First-principles data

| crystal | space group | case | functional | result | experiment |
|---|---|---|---|---|---|
| tetragonal ordered SrSe0.5S0.5 | P4/mmm | - | SevenNet-l3i5+D3(BJ) (machine-learned potential) | volume per atom 28.5 Å³/atom | - |
| monoclinic Cu2SnS3 (copper tin sulfide) | Cc | (0 1 0) surface, 11.6 Å thick film | r²SCAN | ionization energy 5.00 eV | Cu2SnS3 (Cc): ionisation energy = 5.18 eV (powder, photoemission yield spectroscopy) |